formula  symmetry  case  observed  functional  V/N [Å³ per atom]
Ti15S28  P312  -  -  r2SCAN+rVV10  19.5
Ba2Y2(CN2)5  C2/m  -  -  DFT (PBEsol)  15.0
Sc2TaCO2  P63/mmc  -  -  DFT (r2SCAN)  11.6
Ta3Ir4Al2Sb3  Fmm2  -  -  r2SCAN+rVV10  19.1
keatite (silicon dioxide)  P43212  -  volume 13.34 Å³/atom (diffraction)  DFT (r2SCAN)  13.6
Rh2ZnTe  Fm-3m  -  -  r2SCAN+rVV10  15.4
Nb3Te2Br4  P-1  -  -  r2SCAN+D4  26.5
Mg3ZnO4  Pm-3m  -  -  r2SCAN+rVV10  9.3
2H-niobium ditelluride  P63/mmc  -  NbTe2 (C2/m): volume 26.20 Å³/atom (diffraction)  rev-vdW-DF2  26.2
Na2MgSbBr  P-3m1  -  -  optB86b-vdW  28.3
CaLa2Ga  P4/mmm  -  -  DFT (r2SCAN)  30.5
MgCoSnO4  Imma  -  -  DFT (r2SCAN)  11.5
K15Al17Se32  P1  -  -  DFT (r2SCAN)  26.3
Sr16CuHf15O45F3  P1  -  -  DFT (r2SCAN)  13.7
mercury(II) tungstate  Pbcn  -  HgWO4 (C2/c): volume 13.47 Å³/atom (295 K, diffraction)  r2SCAN+rVV10  13.8
BaCu2TiS4  P2221  -  -  r2SCAN+rVV10  23.4
Te16SeO47  C2  -  -  r2SCANh  11.7
LiAgF4  Cmc21  -  -  r2SCAN+rVV10  12.1
Hf9AlSi4  I4/mcm  -  -  DFT (r2SCAN)  18.7
K5Ba3Bi4Hf4O24  P-43m  -  -  DFT (r2SCAN)  14.4
Cs3Sc8Zr4O8N8  R-3m  -  -  r2SCAN+rVV10  14.1
SrLu2S4  Pnma  -  -  r2SCAN+rVV10  23.1
Ca3SbBO3  P63/mmc  -  -  r2SCANh  18.1
CsNiO2F  Ama2  -  -  r2SCAN+U  16.7
Fe2VAl  R3m  -  -  DFT (r2SCAN)  11.3
Tl2S  R3m  -  Tl2S (R3): volume 28.91 Å³/atom (diffraction)  vdW-DF-cx  30.0
ordered GeTe0.5Se0.5  P21/m  -  -  optB86b-vdW  25.1
Nb5Te4  I4/m  spin-restricted  Nb5Te4 (I4/m): volume 21.63 Å³/atom (diffraction)  DFT (r2SCAN)  22.2
RaGe3  P63/mmc  -  -  r2SCAN+rVV10  27.1
Co4Ni16OsPt19  I4/m  -  -  DFT (r2SCAN)  13.2
RaNbO3  Cmcm  -  -  r2SCAN+rVV10  14.4
MgPdCd2  P4/mmm  -  -  DFT (PBEsol)  17.8